Calculations on ordered Sn0.25Ge0.75 (P-3m1, trigonal) with RPBE yield a volume of 27.7 Å³ per atom. With LDA, we obtain for ordered Ge0.125Si0.875 (R3, rhombohedral) (+1.12% shear deformation between [1-100] and [0001]) a density of states within about 0.2 eV of the Fermi level of 0.109 states/eV per atom, an energy relative to the unstrained cell of 0.474 meV/atom and a shear stress of 0.748 GPa. Calculations on InN (F-43m, cubic) with PBE+D3 yield a volume of 15.7 Å³ per atom. Experimentally, InN (P63mc) has a volume of 15.39 Å³/atom (diffraction). Calculations on Sr2MnAlO6 (P4/mmm, tetragonal) with PBEsol yield a density of states within about 0.2 eV of the Fermi level of 0.564 states/eV per atom, a spin polarisation near the Fermi level of 63.23 % and a largest spin moment on one atom of 2.094 μB. Calculations on Hg2ZnS2Se (Imm2) with PBEsol yield a volume of 24.3 Å³ per atom. Calculations on ordered Si0.125Ge0.875 (P-43m, cubic) (-1.6% (111) biaxial strain) with GFN1-xTB (tight binding) (remark: without LO-TO splitting) yield a top optical phonon of 325 cm⁻¹. With r2SCAN, we obtain for ZnS (P63/mmc) an energy relative to the P63mc structure of 339.5 meV/atom. With r2SCAN+D3(BJ), we obtain for rock-salt AgCl (external pressure of 2 GPa) a volume of 20.2 Å³ per atom. As measured, AgCl (Fm-3m) at ambient pressure has a volume of 21.33 Å³/atom (diffraction). Calculations on Fe4CdB4Pb (Cmmm, orthorhombic) with PET-OMat-S (machine-learned potential) yield an energy of formation of 0.01 eV per atom. Calculations on rock-salt SrTe (Fm-3m) with PBE yield a calculated smallest direct gap of 2.405 eV. As measured, it has a smallest direct gap of 3.6 eV (optical spectroscopy). With PET-OMat-S (machine-learned potential), we obtain for ordered In0.8Al0.2P (Imm2, orthorhombic) (-1.6% (100) biaxial strain) a volume of 24.6 Å³ per atom. With r2SCAN, we obtain for Hf4CP4 (I4/mmm, tetragonal) (-3.6% (001) biaxial strain) a calculated band gap of 0.00 eV. Calculations on SrCr2P2 (Cccm, orthorhombic) with PBE yield a largest spin moment on one atom of 2.690 μB. With PET-OMat-S (machine-learned potential), we obtain for chalcopyrite ZnSiAs2 a volume of 22.2 Å³ per atom. With LDA, we obtain for Al2AsP (P3m1) (P3m1 order with 33% unlike pairs) an energy of formation of -0.53 eV per atom. Calculations on zinc-blende AlAs (+1.5% (001) biaxial strain) with LDA yield a calculated smallest direct gap of 1.664 eV. As measured, unstrained AlAs (F-43m) has a smallest direct gap of 3.13 eV. Calculations on SnCdO2 (P4mm, tetragonal) with rVV10 (remark: doubtful: the cell is unstable against strain in DFT) yield an elastic constant C11 of 41.68 GPa, an elastic constant C12 of 57.90 GPa, an elastic constant C13 of 17.84 GPa, an elastic constant C33 of 27.93 GPa and an elastic constant C44 of -13.89 GPa. Calculations on ordered Ga0.5Al0.5Sb (R3m, rhombohedral) with PET-OMAD-S+D3(BJ) (machine-learned potential) yield a volume of 27.9 Å³ per atom. With PBEsol, we obtain for a free-standing 2D crystal of InSbS3 a calculated band gap of 0.94 eV. With r2SCAN, we obtain for ordered CdSe0.5Te0.5 (R-3m, rhombohedral) a density of 7.003 g/cm³, a mean distance to the nearest neighbour of 2.915 Å, a lattice constant a of 4.153 Å, a lattice constant c of 20.54 Å and a mean distance from the Cd site to its 6 nearest neighbours of 2.948 Å. Calculations on ordered VGe0.25Sn0.75 (Cm, monoclinic) with r2SCAN yield a volume of 19.9 Å³ per atom. Calculations on CdMn5Te6 (C2/m, monoclinic) with MACE-MPA-0 (machine-learned potential) (remark: doubtful: it relaxed to a cell whose proportions differ from the given one's by over 8%) yield a volume of 25.4 Å³ per atom. Calculations on Hf2TaC3 (P-3m1) with SevenNet-l3i5 (machine-learned potential) yield an elastic constant C44 of 185.3 GPa. With HSE06@PBE, we obtain for GeSi5C6 (P31m, trigonal) a calculated smallest direct gap of 3.279 eV. Calculations on Zn4S2SeTe (P3m1) with MACE-MPA-0 (machine-learned potential) yield a lowest optical phonon at the zone centre (negative if imaginary) of 36.63 cm⁻¹. With LDA, we obtain for Al4N3P (P-6m2, hexagonal) (remark: doubtful: it relaxed to a cell whose proportions differ from the given one's by over 8%) a calculated smallest direct gap of 1.479 eV. Calculations on monoclinic Ag2CO3 (uniaxial strain ε = -0.8% along [010]) with GW (G₀W₀@PBE) yield a calculated band gap of 1.76 eV. Measurements on unstrained Ag2CO3 (monoclinic, P21/m) find a band gap of 2.36 eV (powder, UV-vis diffuse reflectance). Calculations on CsGaF4 (I-4m2, tetragonal) with GW (G₀W₀@PBE) yield a calculated band gap of 9.79 eV. Calculations on zinc-blende InP with PBE yield a lattice constant a of 5.959 Å, a density of 4.577 g/cm³ and a mean distance to the nearest neighbour of 2.580 Å. As measured, InP (F-43m) has a = 5.87 Å (300 K) and a density of 4.79 g/cm³ (cubic). Calculations on Pt3NiAl4 (R3, rhombohedral) (uniaxial strain ε = +1% along [1-100]) with PET-MAD-S 1.6 (machine-learned potential) yield an energy relative to the unstrained cell of 0.917 meV/atom and a uniaxial stress, positive in tension of 2.018 GPa. With LDA, we obtain for SnSi3 (Fmm2) (+3% uniaxial strain along [001]) a volume of 24.0 Å³ per atom. Calculations on CsCuCl3 (C2221, orthorhombic) (biaxially strained by +1% in the (001) plane, cell otherwise fixed) with BLYP+D3 (remark: doubtful: the gap is so narrow that the bands may be inverted) yield a hole mass (harmonic mean over directions) of 2.239 m_e.